DFT results

Zn2SSe [P3m1, no. 156]; Stillinger-Weber (force field); mean atomic volume: 21.4 Å³/atom
CaCu5-type SrCu5, +3% isotropic strain within the (0001) plane; PBE; density of states within about 0.2 eV of the Fermi energy: 0.427 states/eV per atom; elastic strain energy: 9.930 meV per atom; average of the two in-plane principal stresses (tension taken as positive): 3.086 GPa
NiAs-type MoN [P63/mmc], +1.5% biaxial strain in the (0001) plane; SevenNet-0 (machine-learned potential); elastic strain energy: 7.931 meV per atom; average of the two in-plane principal stresses (tension taken as positive): 8.316 GPa
Ag5PS4Cl2 [Amm2, no. 38], +1.6% equibiaxial strain in (010), other strain components zero; GLLB-SC; computed direct gap E_g,dir: 2.856 eV
rock salt aluminium nitride, +1.6% isotropic strain within the (111) plane; r2SCAN; cell length a: 4.074 Å; D_calc: 4.027 g/cc; average nearest-neighbour interatomic distance: 2.037 Å; shortest Al–neighbor distance in the first coordination shell: 2.037 Å; distance from aluminum to the furthest atom in its first coordination sphere: 2.037 Å; lattice strain perpendicular to the (111) planes: -0.220 % [measured: unstrained AlN (Fm-3m): a = 4.045 Å (powder); unstrained AlN (P63mc): density = 3.3 g/cm³ (ceramic, 99% purity)]
Cd2AsCl [P3m1, no. 156]; PBE; mean atomic volume: 31.3 Å³/atom
zinc blende aluminium antimonide; PET-OMat-S (machine-learned potential); G_H: 28.21 GPa; isotropic Young's modulus in the Voigt–Reuss–Hill (VRH) scheme: 71.06 GPa; elastic stiffness c11: 75.05 GPa; elastic stiffness c12: 36.37 GPa; elastic stiffness c44: 36.34 GPa; Poisson's ratio from the Hill-averaged bulk and shear moduli: 0.260 [measured: shear modulus = 32.5 GPa (isotropic average), Young's modulus = 79.4 GPa (zincblende, isotropic polycrystal average), C11 = 89.4 GPa (cubic ZnS structure), C12 = 43.4 GPa (cubic), C44 = 41.6 GPa (cubic ZnS structure), Poisson's ratio = 0.26 (polycrystal, 298 K)]
Cr2PAs [P-6m2, no. 187]; r2SCAN+rVV10; density of states within about 0.2 eV of the Fermi energy: 0.531 states/eV per atom; average v_F: 4.497 10⁵ m/s; degree of spin polarisation around E_F: 41.52 %; highest spin magnetic moment among all atomic sites: 2.866 Bohr magnetons